DFT results

Ga_{In}⁰ (site 2 of 2) in GaIn₂O₆Sc (R3, no. 146) (40-atom cell, from the pure elements) was studied in r2SCAN+D3(BJ)-ATM, where its formation energy equals -0.2 eV.
Within DFT-PBEsol, the C(101̄1) surface (R3̄, no. 148) (4.0 Å film, hydrogen-capped) is found to have a calculated band gap of 3.5 eV. In experiments on bulk C (diamond, Fd-3m), the band gap is 5.47 eV (300 K).
M'-O₄TaY (P2/c, no. 13) was studied in mBJ, where its calculated band gap equals 5.2 eV. Measurements on it find an optical gap of 5.1 eV (at an unstated temperature, from absorption and luminescence, on a powder).
Within DFT-PBEsol, the tetragonal AgInS₂(110) surface (6.2 Å film) is found to have a mean distance to the nearest neighbour of 2.426 Å, a distance between the film's outermost nuclei of 4.755 Å and a shortest distance between two atoms of 2.377 Å.
Within DFT-PBEsol, CaF2-type CoSi₂ is found to have a formation energy of -0.6 eV/atom. Experimentally, it has a formation enthalpy of -23.6 kcal/mol (CaF2 type, 298 K).
Within MS2, Li₃Te₃Tl (Pm3̄m, no. 221) (remark: doubtful) is found to have a density of states within about 0.4 eV of the Fermi level of 0.310 states/eV per atom.
Within DFT-PBEsol, a neutral S vacancy (next to 1 Hf and 2 Ti) in Hf2TiS6 (C2/m) (27-atom cell) is found to have a net spin moment of the cell of 0.000 μB and a largest spin moment on one atom of 0.000 μB.
Within DFT-HSE06, Mg₂O₃Zn (P3̄m1, no. 164) is found to have a calculated widest gap near the Fermi level of 4.928 eV and a calculated gap between filled and empty levels of 4.928 eV.
Within DFT-PBE, V_{Zr}⁰ in C49 Si₂Zr (30-atom cell, Si-rich) (remark: doubtful: it includes the strain energy of another functional's geometry) is found to have a formation energy of 1.7 eV.
P_{Al}⁰ in AlP (Imm2, no. 44) (under -1% of biaxial strain in the (110) plane, 32-atom cell, Al-rich) was studied in DFT-PBEsol, where its formation energy equals 4.0 eV.
Within DFT-PBE, the (001) surface plane of galena (PbS) (Fm3̄m, no. 225) (9.0 Å film) is found to have an electron affinity of 3.4 eV. Measurements on PbS (Fm-3m) find an electron affinity of 4.6 eV (300 K).
Sb7AsS12 (Pm) was studied in PBE+D3(BJ), where its calculated band gap equals 1.1 eV.
Pb_{In} (next to 4 P) in ordered InP₀.₅As₀.₅ (P4̄m2, no. 115) (6.25% Pb) was studied in DFT (LDA), where its calculated gap between filled and empty levels equals 0.000 eV.
Within DFT-PBE, HfTiN2 (Pmmn) is found to have a density of states within about 0.2 eV of the Fermi level of 0.361 states/eV per atom.
Within PBEsol+D3(BJ), CaI₈Pb₃ (P3̄m1, no. 164) is found to have a bulk modulus of 24 GPa.
CdTe₃Zn₂ (Cm, no. 8) was studied in PBE0@PBE, where its calculated widest gap near the Fermi level equals 2.380 eV and its calculated gap between filled and empty levels equals 2.380 eV.
N_{O} (1-fold site) in O₈SiSnZn₄ (F4̄3m, no. 216) (1 in 32) was studied in DFT-r2SCAN, where its substitution energy equals 4.8 eV.
Within DFT-PBE, a two-dimensional (2D) nanosheet of GeS is found to have a lattice constant a of 3.685 Å, a lattice constant b of 4.370 Å, a mean distance to the nearest neighbour of 2.415 Å, a height between the outermost atoms of 2.542 Å and a mean distance from S to its 3 nearest neighbours of 2.460 Å.
Within DFT-PBEsol, the ordered GaAs₀.₈Sb₀.₂(010) surface (Cm, no. 8) (4.1 Å film) is found to have a mean distance to the nearest neighbour of 2.420 Å, a distance between the film's outermost nuclei of 3.101 Å and a shortest distance between two atoms of 2.394 Å.
Within DFT-PBE, V_{Cu}⁰ (site 1 of 3) in ordered Sr₀.₅Ca₀.₅Cu₅ (P6/mmm, no. 191) (36-atom cell) is found to have a mean outward shift of the defect site's first shell of neighbours of -0.022 Å and a largest shift of a host atom of 0.144 Å.
Within LAK, BaO₆SrTi₂ (Cm, no. 8) is found to have a calculated widest gap near the Fermi level of 2.648 eV and a calculated gap between filled and empty levels of 2.648 eV. Measurements on Ba0.5Sr0.5TiO3 (alloy, Pm-3m) find an optical gap of 3.2 eV (film, spin-coated at 8000 rpm on Si, annealed at 850 C, Tauc plot from reflectance).
Within SevenNet-l3i5 (machine-learned potential), CdMgO₈Zn₆ (Cm, no. 8) is found to have a transverse speed of sound in a polycrystal of 2.595 km/s and an elastic Debye temperature of 371.1 K.
Within MACE-MPA-0+D3(BJ) (machine-learned potential), a two-dimensional (2D) nanosheet of SSeSn (C2/m, no. 12) (1 layer) is found to have a cleavage energy of 0.4 J/m2.
Within SCAN, a two-dimensional (2D) nanosheet of MoSSe (Imm2, no. 44) (2 layers) is found to have a hole mass (harmonic mean over directions) of 1.141 m_e.